Computed values

In3AlN2As2 [Cm, #8], keeping the Ga3AlN2As2 lattice
functional: HSE06 hybrid DFT
calculated bandgap energy: 0.00 eV

ZrV4Mo [F-43m, #216]
functional: HSE06 hybrid DFT
calculated bandgap energy: 0.00 eV

AuGePSe [R3m, #160]
functional: revTPSS
calculated bandgap energy: 0.00 eV

Ta2NbRu [P4/mmm, #123]
functional: r2SCAN+SOC
calculated bandgap energy: 0.00 eV

BaSrMgWO6 [F-43m, #216], under 7.5 GPa pressure
functional: WC
calculated bandgap energy: 2.83 eV

CdZn3Te2Se2 [Pmm2, #25]
functional: r2SCAN meta-GGA
calculated bandgap energy: 1.18 eV

NiAs-type NbS, initial structure: NiAs type
functional: GW (G0W0@PBE)
calculated bandgap energy: 0.00 eV

Fe2AlV [Cmmm, #65]
functional: DFT (PBEsol)
calculated bandgap energy: 0.00 eV

V4WRu [Cmmm, #65], (001) plane strained biaxially by -2%
functional: r2SCAN+D3(BJ)
calculated bandgap energy: 0.00 eV

SnGe2STe2 [P3m1], at 4 GPa
functional: HSE06 hybrid DFT
calculated bandgap energy: 0.53 eV

zinc-blende CdTe, [001]–[110] shear strain: +4.5%
functional: MN15
calculated bandgap energy: 2.29 eV
expt.: unstrained CdTe (zincblende, F-43m): band gap 1.43 eV (298 K)

Pb3Ge3S2Se2Te2 [Cm, #8]
functional: optB88-vdW
calculated bandgap energy: 0.86 eV

orthorhombic LaScO3 [Pnma], +1.6% biaxial strain in the (001) plane
functional: GW (G0W0@HSE06)
calculated bandgap energy: 6.70 eV
expt.: unstrained LaScO3 (Pnma): band gap 6.0 eV (onset of optical conductivity)

MgZnO2 [P4/mmm, #123], uniaxial strain ε = +1% along [110]
functional: GW (G0W0@r2SCAN)
calculated bandgap energy: 3.83 eV
expt.: Mg0.5Zn0.5O (alloy): band gap 4.5 eV (film, metastable solid solution)

MnPd3O6 [Cmmm, #65]
functional: HSE06 hybrid DFT
remark: doubtful
calculated bandgap energy: 0.75 eV

K2Ca2BiAs [P4mm]
functional: DD-r2SCANH
calculated bandgap energy: 2.19 eV

Eu4O4SeS [C2/m, #12]
functional: HSE06 hybrid DFT
remark: doubtful
calculated bandgap energy: 1.34 eV

CaIn2O4 [Cmcm, #63], (100) plane strained biaxially by +1.5%
functional: HSE06 hybrid DFT
calculated bandgap energy: 3.09 eV
expt.: unstrained CaIn2O4 (orthorhombic, Pnma): band gap 3.88 eV (powder, diffuse reflectance)

CaCoPtO6 [P312]
functional: HSE06 hybrid DFT
remark: doubtful: the run may have ended in a false, metastable or unconverged electronic or spin state
calculated bandgap energy: 0.00 eV

SrTa2O6 [P4/mmm]
functional: HSE06 hybrid DFT
calculated bandgap energy: 3.56 eV
expt.: SrTa2O6 (Pnma): band gap 4.4 eV (powder, diffuse-reflection absorption spectroscopy)

LiCa2PSe [P4/mmm, #123], (001) plane strained biaxially by -3%
functional: DD-r2SCANH
calculated bandgap energy: 2.61 eV

Ga4Te3Se [P3m1]
functional: DFT-LDA
remark: doubtful: the gap is so narrow that the bands may be crossed or inverted
calculated bandgap energy: 0.13 eV

TaPtGa [F-43m, #216], uniaxial strain ε = +1% along [110]
functional: DD-RSH-CAM
calculated bandgap energy: 1.11 eV

delafossite PdCoO2 [R-3m], +2.4% shear strain between [11-20] and [1-100]
functional: HSE06 hybrid DFT
calculated bandgap energy: 0.00 eV
expt.: unstrained PdCoO2 (delafossite, R-3m): band gap 0 eV (metallic, no gap)